DFT results

[PBEsol] Hg2Zn3S2Te3 (R3m): lowest Γ-point phonon frequency excluding acoustic modes (imaginary reported as negative) = 17.40 cm-1
[PBEsol] orthorhombic Mo₃Al₅ (Cmmm), constrained to the Ta₃Al₅ lattice: computed energy gap = 0.00 eV
[r²SCAN+SOC] LaTaO4 (Cmc21), +1.5% biaxial strain in the (100) plane: mean atomic volume = 14.0 A^3/atom [experimental value: unstrained LaTaO4 (Cmc21): volume = 13.63 Å³/atom (diffraction)]
[MACE-MPA-0 (machine-learned potential)] monoclinic In₄BAs₂PSb₂ (Cm), under biaxial strain of -0.8% in the (001) plane (remark: without LO-TO splitting): highest phonon wavenumber at q = 0 (without LO–TO splitting) = 448 cm-1